DFT results

formula, space group, case, functional, remark, result, experiment
4H-silver(0001), "P6₃/mmc, no. 194", 11.7 Å film, GGA-PBEsol, -, mean distance to the closest neighbouring atom 2.851 Å; film thickness t from the outermost nuclear positions 9.277 Å; min. internuclear distance 2.850 Å, -
Mg-Al compound MgAl₂, "Fd3̄m, no. 227", "neutral Al on the Mg site, 48-atom cell, Mg-rich", GGA-PBE, doubtful: it includes the strain energy of another functional's geometry, formation energy E_f 0.43 eV, -
rock-salt niobium carbide(001), "Fm3̄m, no. 225", 13.4 Å film, DFT-LDA, -, D(E) averaged from about 0.2 eV below to about 0.2 eV above EF 0.346 states/eV per atom, -
tungsten diphosphide, "C2/m, no. 12", -, GGA-PBEsol, -, length of lattice vector a 8.456 Å; b 3.147 Å; c-axis lattice parameter 7.450 Å; D_calc 9.438 g/cc; mean distance to the closest neighbouring atom 2.377 Å; angle β between the conventional lattice vectors a and c 119.2 °, "a = 8.49, b = 3.162, c = 7.456 Å (alpha, monoclinic OsGe2-type, single crystal, single-crystal X-ray diffraction, on the paper's own axes), density = 9.3 g/cm³ (α)"